First-principles data

[DFT (r2SCAN)] trigonal MoHfSi (P31m), substitutional tungsten impurity at the molybdenum site (W_Mo), 1 in every 9 substituted: cell parameter a = 7.026 Å, c-axis lattice parameter = 3.455 Å, ⟨dNN⟩ (dopant site, 4-fold coordination) = 2.576 Å, relative change in volume per atom = -0.025 %
[DFT (r2SCAN)] orthorhombic Zn5Ba (Cmcm), substitutional gold impurity at the zinc site (Au_Zn) (site 2 of 3), 1 in every 20 substituted: cell parameter a = 10.77 Å, b-axis length = 8.334 Å, c-axis lattice parameter = 5.308 Å, ⟨dNN⟩ (dopant site, 8-fold coordination) = 2.670 Å, relative change in volume per atom = 1.068 %
[DFT (r2SCAN)] rhombohedral AgPdLaMg (R3m): cell parameter a = 4.676 Å, c-axis lattice parameter = 14.54 Å, ρ = 6.832 g/cm3, mean distance to the closest neighbouring atom = 2.838 Å, smallest interatomic separation = 2.742 Å
[hybrid DFT (HSE06)] tetragonal Ba3SiO5 (I4/mcm), substitutional iridium impurity at the silicon site (Ir_Si), 1 in every 4 substituted: cell parameter a = 7.258 Å, c-axis lattice parameter = 11.66 Å, ⟨dNN⟩ (dopant site, 4-fold coordination) = 1.884 Å, relative change in volume per atom = 2.410 %
[DFT (r2SCAN)] triclinic CuMn2As2O8 (P-1): cell parameter a = 5.092 Å, b-axis length = 5.448 Å, c-axis lattice parameter = 6.802 Å
[r2SCAN+rVV10] tetragonal Ta2Se (P4/nmm): cell parameter a = 3.368 Å, c-axis lattice parameter = 9.982 Å; vs experiment: a = 3.375, c = 9.832 Å
[DFT (r2SCAN)] orthorhombic TiW2HfO8 (Immm): cell parameter a = 5.891 Å, b-axis length = 6.661 Å, c-axis lattice parameter = 6.912 Å, ρ = 8.842 g/cm3, mean distance to the closest neighbouring atom = 1.992 Å, smallest interatomic separation = 1.929 Å
[DFT (r2SCAN)] BaRuIrAs2 (I-4m2): cell parameter a = 4.118 Å, c-axis lattice parameter = 12.72 Å, ρ = 8.932 g/cm3, mean distance to the closest neighbouring atom = 2.641 Å, smallest interatomic separation = 2.434 Å
[DFT (r2SCAN)] monoclinic BaH2Cu3V2O10 (C2/m), substitutional sulfur impurity at the oxygen site (S_O) (site 1 of 4), 1 in every 20 substituted (remark: not the ground state): cell parameter a = 10.50 Å, b-axis length = 5.936 Å, c-axis lattice parameter = 8.365 Å, average distance from the dopant site to its nearest neighbor = 1.898 Å, relative change in volume per atom = 5.660 %
[DFT (r2SCAN)] orthorhombic Hg4Cd3MgTe8 (Pmm2): cell parameter a = 4.645 Å, b-axis length = 4.645 Å, c-axis lattice parameter = 26.09 Å
[DFT-PBEsol] hexagonal AlFe3Sc2 (P63/mmc): cell parameter a = 4.949 Å, c-axis lattice parameter = 7.985 Å, ρ = 5.578 g/cm3, mean distance to the closest neighbouring atom = 2.553 Å, smallest interatomic separation = 2.361 Å
[DFT (r2SCAN)] monoclinic Zn2HgCd3Te6 (Pm), substitutional chlorine impurity at the tellurium site (Cl_Te) (next to 1 Cd and 3 Zn), 1 in every 12 substituted: cell parameter a = 7.883 Å, b-axis length = 4.564 Å, c-axis lattice parameter = 11.07 Å, ⟨dNN⟩ (dopant site, 4-fold coordination) = 2.831 Å, relative change in volume per atom = 0.840 %